Calculated properties

Formula	Functional	Elastic modulus C33 [GPa]	Elastic modulus C44 [GPa]	Poisson's ratio (Voigt–Reuss–Hill average)	observed
rutile tin dioxide	DFT-PBEsol	402.0	88.24	0.301	C33 = 449.6 GPa (cassiterite (rutile structure), 298 K), C44 = 103.1 GPa (single crystal, 300 K), Poisson's ratio = 0.29 (single crystal, Voigt-Reuss-Hill average of ultrasonic elastic constants)